First-principles data

GeH(OEt)3, 200 °C
functional: PBE-D3
ΔEr on the oxide surface: -0.15 eV
log₁₀(selectivity for oxide): 1.25
log₁₀ of the exposure needed for conformal coating of the hole (Pa·s): 5.22
log10 of the coated area fraction on the slower surface: -0.80

KCaP in P4/nmm
functional: r2SCAN+rVV10
density: 1.98 g/cm³
formation energy ΔEcp relative to the most competing phases: -60 meV per atom
energy of cohesion: 3.20 eV per atom

Li3(TeO3)(OH) in P21/m
functional: r2SCAN+rVV10
density: 3.48 g/cm³
formation energy ΔEcp relative to the most competing phases: -4 meV per atom
energy of cohesion: 4.11 eV per atom

CaRuSi3 in I4mm, spin polarisation off
functional: r2SCAN meta-GGA
ΔEf: -0.49 eV per atom

CsHf3H4Te2 in P4/mmm
functional: r2SCAN+rVV10
density: 9.00 g/cm³
energy of cohesion: 4.11 eV per atom
Fermi-level density of states: 0.37 per eV per atom

Cd(HF)(AsF6)2 in P21/c
functional: PBE0
mean atomic volume: 14.1 Å3/atom
lab value: volume = 13.16 Å³/atom (200 K, diffraction)

Y2CuO2Cl3 in P21/m, spin polarisation off
functional: r2SCAN+rVV10
theoretical Eg (direct): 1.23 eV

potassium magnesium vanadate in Pnma
functional: r2SCAN meta-GGA
ΔEf: -2.62 eV per atom